First-principles data

GGA-PBEsol run on monoclinic GeSi5N8 (Pm), neutral Si monovacancy (VSi) (site 2 of 5), supercell of 28 atoms (remark: doubtful: the moment doesn't fit the electron count, so bands are partly filled on this k-mesh) finished: total magnetic moment per cell = 2.23 Bohr magnetons, max. atomic spin moment ms = 0.345 Bohr magnetons
GGA-PBE run on Cu3In2AlO6 (C2/m) finished: effective mass of electrons = 0.50 m0
GGA-PBE run on AgCuBr2 (P3m1), (11-20) surface, 6.3 Å film finished: EA = 3.92 eV
HSE run on 4H-SnS2 (P63mc) finished: calculated energy gap = 1.97 eV; vs measured: band gap 2.22 eV (4-layer polytype, optical absorption)